Simulation summary

According to HSE06, TiNa2O3 (C2/c) has a total magnetic moment per atom of 0.00 μ_B/atom.

According to PBE, GaSb has a total magnetic moment per atom of 0.00 μ_B/atom.

At the the learned potential PET-MAD, at its own relaxed structure and not DFT's level, PdLiAs (P63/mmc) shows a mean atomic volume of the MLFF-optimized structure of 15.12 Å³/atom, a MLIP formation energy (MLIP-relaxed structures) of -0.572 eV per atom and a machine-learned force field energy above the hull of competing phases at MLFF-optimised geometries of 57 meV atom⁻¹.

According to r2SCAN, ReScSr2O6 (I4/m) has a maximum local magnetic moment of 0.91 μB, a magnetic polarization J of 0.18 T and an energy change from FM to the most stable non-FM ordering of 3 meV per magnetic atom.

According to r2SCAN, Sn2La3Si (Cmcm) has a mass per unit volume of 6.24 g/cc, an energy above the convex hull of competing phases of 42 meV atom⁻¹, a crystal binding energy relative to isolated atoms of 4.67 eV per atom and a density of states at the Fermi level of 0.63 per eV per atom.

At the r2SCAN level, Zn3LuCsSe5 (R3m) shows an electronic dielectric permittivity εel (r2SCAN meta-GGA) of 5.91.

According to r²SCAN+U, VIBr (Imma) has a mass per unit volume of 4.71 g/cc and an energy above the convex hull of competing phases of 13 meV atom⁻¹.

According to PBE, Co3Na2S6 (P-31m) has a total magnetic moment per atom of 0.08 μ_B/atom.

According to r2SCAN, Al2SiCN2 (P3m1) has an E_f of -1.17 eV per atom.

According to HSE06, Sr2CdAs2 (Cmc21) has a calculated band gap of 1.25 eV.

According to r2SCAN, BiNi9 (P-3) has an E_f of 0.09 eV per atom.

At the PBE level, B20 MnSi (P213) shows a V/N of 11.5 Å³/atom. In the lab, MnSi (P213) shows a volume of 11.82 Å³/atom (diffraction).

According to r2SCAN, SrBaGe2O6 (Fm-3m) has a V/N of 11.6 Å³/atom.

At the r²SCAN+U level, Sr2MnSbO6 (I4/m) shows a V/N of 12.5 Å³/atom.

According to PBE, SrSO4 (P21/m) has an E_f of -2.18 eV per atom. In the lab, SrSO4 (celestite, Pnma) shows a formation enthalpy of -345.3 kcal/mol (298 K).

According to r2SCAN, GdB9 (P4/mmm) has a V/N of 10.5 Å³/atom.

According to r2SCAN, Gd2Si2Te (R-3m) has a mass per unit volume of 6.99 g/cc, an energy above the convex hull of competing phases of -31 meV atom⁻¹, a crystal binding energy relative to isolated atoms of 5.00 eV per atom and a density of states at the Fermi level of 0.33 per eV per atom.

According to r2SCAN, BaCu2O2 (I41/amd) has a K0 of 76 GPa.

According to HSE06, LiZn(CO3)(OH) (Pmn21) has a total magnetic moment per atom of 0.00 μ_B/atom.

At the PBE level, Cr2NdBaO6 (P4/mmm) shows an E_f of -2.51 eV per atom.

At the r2SCAN level, Pa2TcCu (Fm-3m) shows a mass per unit volume of 13.03 g/cc, an energy above the convex hull of competing phases of 199 meV atom⁻¹, a crystal binding energy relative to isolated atoms of 5.71 eV per atom and a density of states at the Fermi level of 1.36 per eV per atom.

At the r2SCAN level, Li3Ni4RuO8 (R-3m) shows a mass per unit volume of 5.74 g/cc, an energy above the convex hull of competing phases of 60 meV atom⁻¹, a crystal binding energy relative to isolated atoms of 4.70 eV per atom and a density of states at the Fermi level of 0.12 per eV per atom.

According to r2SCAN, Ga3ZnPt2 (P-4m2) has a K0 of 131 GPa.

According to HSE06, LiCsCl2 (C2/c) has a calculated smallest valence-to-conduction band separation at the same k-point of 6.67 eV.

According to r²SCAN+rVV10, Cd2Si7P7Te2 (P-3) has a V/N of 24.0 Å³/atom.

At the r2SCAN level, TiUO4 (P2/c) shows an E_f of -3.49 eV per atom.

At the HSE06 level, InAcTl2Te4 (I-42m) shows a calculated smallest valence-to-conduction band separation at the same k-point of 1.31 eV.

According to r2SCAN, ReB4 (P63/mmc) has a mass per unit volume of 9.52 g/cc, an energy above the convex hull of competing phases of 73 meV atom⁻¹, a crystal binding energy relative to isolated atoms of 6.66 eV per atom and a density of states at the Fermi level of 0.18 per eV per atom.

At the PBE level, InCu4U (F-43m) shows a V/N of 16.4 Å³/atom.

At the r²SCAN+U level, KNi4F12 (R3) shows a maximum local magnetic moment of 1.65 μB, a magnetic polarization J of 0.24 T and an energy change from FM to the most stable non-FM ordering of 12 meV per magnetic atom.

At the r²SCAN+rVV10 level, Cs2SnBr2Cl4 (I4/mmm) shows a total magnetic moment per atom of 0.00 μ_B/atom.

At the derived from G0W0 with the Wannier-Mott model (from r²SCAN) level, LaNb3O6 (P-62m) shows a calculated absolute difference between the optical band gap and 2.1 eV of 0.25 eV.